Calculated properties

Compound, Space group, System, Method, Remark, Result, experiment
Sn2Sb2Te5, "P-1, triclinic", -, PET-MAD-S 1.6 (machine-learned potential), -, energy relative to the Cm ordering 1.411 meV/atom, -
Ge4SSe7, "C2, monoclinic", -, r2SCAN+D3(BJ), doubtful: it includes the strain energy of another functional's geometry, ΔE_f -0.32 eV atom⁻¹, -
NaCuH2O2, "C2, monoclinic", -, r2SCAN meta-GGA, -, ΔE_f -1.02 eV atom⁻¹, -
Al8As7Sb, "Pm, monoclinic", +2.4% uniaxial strain parallel to [010], r2SCAN meta-GGA, -, conduction-band effective mass 0.31 m₀, -
FeB-type TiSi, Pnma, -, r2SCAN meta-GGA, -, a-axis lattice constant 6.511 angstrom; cell parameter along the b axis 3.635 angstrom; cell length c 4.992 angstrom; density 4.270 g/cm³; average nearest-neighbor distance 2.477 angstrom, "a = 6.55, b = 3.64, c = 4.99 Å (published cell of synthetic TiSi, on the paper's own axes), density = 4.24 g/cm³ (orthorhombic)"
CoAg2Cu, "Ama2, orthorhombic", -2% uniaxial strain parallel to [010], EAM (force field), -, strain energy E_s 1.976 meV/atom; stress along the uniaxial loading direction (positive for tension) -2.149 GPa, -
NiAuIn, "P3m1, trigonal", -, DFT (PBE), doubtful: it includes the strain energy of another functional's geometry, ΔE_f -0.04 eV atom⁻¹, -
CoRu, "P6_3/mmc, hexagonal", -, WC, doubtful, mean Fermi velocity ⟨v_F⟩ 3.082 10⁵ m/s, -
Cu4V3MnO8, "R-3m, rhombohedral", -, PBE+U, -, a-axis lattice constant 6.151 angstrom; cell length c 15.37 angstrom, -
hafnium silicate (HfSiO4), "Cmmm, orthorhombic", in the unit cell of TiSiO4, HSE06 hybrid DFT, -, calculated energy gap 3.41 eV, unstrained HfSiO4 (amorphous): band gap = 6.0 eV
Pt8GeSi7, "Pm, monoclinic", -0.75% isotropic strain within the (010) plane, r2SCAN meta-GGA, -, distance from platinum to the furthest atom in its first coordination sphere 2.987 angstrom; lattice strain perpendicular to the (010) planes 0.900 %, -
Zn3Al2Ge3N8, "Cmm2, orthorhombic", -, DFT (PBEsol), -, ΔE_f -0.43 eV atom⁻¹, -